First-principles data

| crystal | space group | lab value | theory | volume [Å³ per atom] |
|---|---|---|---|---|
| SrMg₂P₂ | P3̄m1, #164 | - | DFT (PBE) | 23.4 |
| Re₃S₂Br₅ | I4̄, #82 | - | DFT (PBE) | 38.4 |
| KBF4 | R3m | KBF4 (Pnma): volume 13.90 Å³/atom (diffraction) | PBE0 | 15.0 |
| WRh₆Pt₂Zn | P2/m, #10 | - | DFT (r2SCAN) | 14.2 |
| MgB₂O(OH)₆ | P4₂/n, #86 | MgB2O(OH)6 (P42): volume 7.42 Å³/atom (diffraction) | r²SCAN+rVV10 | 7.2 |
| ScBeC2 | Amm2 | - | DFT (r2SCAN) | 9.8 |
| NaClO₄ | F4̄3m, #216 | volume 15.88 Å³/atom (diffraction) | DFT (PBE) | 17.2 |
| CsMnTe₂ | I4̄m2, #119 | - | r²SCAN+rVV10 | 36.8 |